Crystal  Space group  Case  Theory  Remark  Result  expt.
potassium nitrite (010)  P21/c  4.8 Å film  DFT-HSE06  -  mean distance to the nearest neighbour 1.596 Å; distance between the film's outermost nuclei 3.166 Å; shortest distance between two atoms 1.235 Å  -
IrPt2  P-3m1  -  r²SCAN+SOC  -  volume 14.9 Å³/atom  -
AgIn2Te3I  Cm  Cl substituting for Te (next to 3 In), 8.33% Cl  DFT-r2SCAN  -  lattice constant a 14.74 Å; lattice constant b 4.535 Å; lattice constant c 7.966 Å; mean distance from the doped site to its 3 nearest neighbours 2.801 Å; change in volume per atom 0.071 %  -
Fr5AgSb2  R-3m  -  DFT-r2SCAN  -  lattice constant a 6.631 Å; lattice constant c 30.86 Å  -
Fr2GeAs2  C2/c  neutral Ge-on-As antisite, 30-atom cell, from the pure elements  r²SCAN+D3(BJ)-ATM  -  defect formation energy 1.30 eV  -
PdCu4Zn5  -  (110)-oriented slab, about 8 Å thick, with Mg for the outermost Zn  DFT-PBEsol  -  work function 4.01 eV  -
TaIrCo  P63/mmc  Nb substituting for Ta, 25% Nb  HISS  -  density of states within about 0.4 eV of the Fermi level 0.460 states/eV per atom  -
NbNi8  I4/mmm  (100) surface, 11.2 Å film  DFT-PBEsol  -  work function 4.86 eV  -
Ti4Nb4Zn  I4/mmm  neutral Nb-on-Ti antisite, 27-atom cell, from the pure elements  DFT-HSE06  doubtful: it includes the strain energy of another functional's geometry  defect formation energy -0.19 eV  -
Ca2TaIr4Si3  P-4m2  neutral Si-on-Ir antisite (site 1 of 3), 30-atom cell, from the pure elements  SevenNet-l3i5 (machine-learned potential)  -  defect formation energy 1.55 eV  -
AuAl  P-6m2  Sn substituting for Al, 1 in 12  DFT-r2SCAN  -  lattice constant a 3.965 Å; lattice constant c 2.795 Å; mean distance from the doped site to its 8 nearest neighbours 2.816 Å; change in volume per atom 2.405 %  -
CoAg3Cu2 (100)  C2/m  12.3 Å film  DFT-HSE06  doubtful: it includes the strain energy of another functional's geometry  surface energy 1.06 J/m2  -
ScRh4Ga3  Pmmm  neutral vacant Ga site (next to 6 Ga and 8 Rh), 32-atom cell, from the pure elements  r²SCAN+SOC  doubtful: it includes the strain energy of another functional's geometry  defect formation energy 1.62 eV  -
CsNaHgF6 (11-20)  P312  11.8 Å film  DFT-PBEsol  -  electron affinity 7.54 eV  -
Ti2VMo2  -  (0001) film, about 14 Å thick (on the ordered crystal's own axes), with Hf for the outermost Ti  WC  -  density of states within about 0.2 eV of the Fermi level 1.146 states/eV per atom  -
SrB2C2 (100)  P4/mbm  10.8 Å film  HSEsol+SOC  -  calculated band gap 0.71 eV  -
FeNi6Ge  P4/mmm  Mn substituting for Fe, 1 in 4  r²SCAN+rVV10  doubtful: it includes the strain energy of another functional's geometry  substitution energy -0.39 eV  -
NiSi  C2/m  -  DFT-r2SCAN  -  volume 12.0 Å³/atom  NiSi (Pnma): volume = 12.09 Å³/atom (diffraction)
SrAg2Bi2  P4/nmm  (100) surface, 9.5 Å film  DFT-PBEsol  -  surface energy 0.59 J/m2  -
Be2Zn3SSe4  I-4m2  neutral Se interstitial, 50-atom cell, from the pure elements  SOGGA11  doubtful: it includes the strain energy of another functional's geometry  defect formation energy 2.13 eV  -
Cd3HgSe4 (010)  Pmn21  14.9 Å film  DFT-r2SCAN  -  electron affinity 4.76 eV  -
MgSc2Sn2 (100)  P4/mbm  7.4 Å film  DFT (LDA)  -  work function 3.64 eV  -
HfSc7As4  I-42m  -  MS-B86bl  -  volume 20.2 Å³/atom  -
MgYNiCu  F-43m  -  DFT-r2SCAN  -  volume 17.4 Å³/atom  -